Experimentally, FeSi (P213) has a Debye temperature of 515 K (calorimetric). With rev-vdW-DF2, we obtain for epsilon-FeSi in P213 a v$_{L}$ of 8.02 km/s, a shear wave velocity of 4.73 km/s and a characteristic Debye temperature Θ of 703 K. In the lab, RuIn3 (P42/mnm) shows a Debye temperature of 258 K (single crystal, calorimetric, specific heat). With RPBE, we obtain for RuIn3 in P42/mnm a v$_{L}$ of 4.18 km/s, a shear wave velocity of 2.41 km/s and a characteristic Debye temperature Θ of 276 K. With SCAN, we obtain for Cu$_{3}$Mg(OH)$_{6}$Cl$_{2}$ in P$\bar{3}$m1 a v$_{L}$ of 5.08 km/s, a shear wave velocity of 2.92 km/s and a characteristic Debye temperature Θ of 431 K. Calculations on LaCoGe3 in I4mm with BLYP yield a v$_{L}$ of 4.38 km/s, a shear wave velocity of 2.46 km/s and a characteristic Debye temperature Θ of 299 K.